Computed values

crystal  symmetry  case  measured  method  remark  result
CsCl-type CsBr  Pm-3m  -2.4% biaxial strain in the (110) plane  unstrained CsBr (Pm-3m): highest zone-centre phonon = 76.39 cm⁻¹ (measured phonon dispersion)  DFT (LDA)  without LO-TO splitting  highest optical phonon frequency at Γ 103 cm⁻¹
Mo4S3Se5  No. 8  -  -  HSE06@PBE  -  calculated bandgap energy 1.13 eV
CdZnPbGeO6  No. 146  -  -  MACE-MPA-0 (machine-learned potential)  -  Voigt–Reuss–Hill shear modulus 38.91 GPa; modulus of elasticity (Hill average) 106.4 GPa; elastic stiffness constant C11 245.5 GPa; elastic stiffness constant C12 135.2 GPa; elastic stiffness constant C13 81.58 GPa; elastic stiffness constant C33 164.1 GPa
TiWAl6  C2/m  -  -  WC  doubtful: it includes the strain energy of another functional's geometry  enthalpy of formation -0.29 eV/atom
Ag6Cr2O8BrCl  No. 99  -  -  DFT (PBE)  -  calculated bandgap energy 1.15 eV
Si8C7Ge  No. 6  +2.4% uniaxial strain along [001], other dimensions held  -  DFT (r2SCAN)  -  mean density of states in a window of roughly ±0.4 eV centred on EF 0.068 states/eV per atom; uniaxial stress (+ tensile, − compressive) 9.929 GPa
Sc4HfZrO10  Amm2  -  -  MACE-MPA-0+D3(BJ) (machine-learned potential)  without LO-TO splitting  highest optical phonon frequency at Γ 727 cm⁻¹
V3BiSb  No. 166  +0.5% biaxial strain in the (0001) plane  -  DFT (LDA)  -  calculated bandgap energy 0.00 eV
Cu2S  P43212  +1% uniaxial strain along [110], other dimensions held  -  PET-OMat-S (machine-learned potential)  -  lowest q = 0 optical phonon frequency ν_opt (minus sign if imaginary) 49.38 cm⁻¹
HfSi2N4  Pm  -3% uniaxial strain along [010], other dimensions held  -  DFT (LDA)  -  total energy per atom referenced to zero strain 13.69 meV atom⁻¹; uniaxial stress (+ tensile, − compressive) -12.55 GPa
B2 MgLa  Pm-3m  -1% biaxial strain in the (001) plane  -  DFT (PBE)  -  crystallographic density Dx 4.397 g/cm³; mean NN distance 3.421 angstrom; min. Mg–1NN distance 3.421 angstrom; longest Mg–X distance (X = first-shell neighbor) 3.421 angstrom; strain perpendicular to the (001) plane 1.173 %
LaRu4P12  No. 204  -0.5% uniaxial strain along [001]  -  DFT (PBEsol)  -  mean atomic volume 15.2 A^3/atom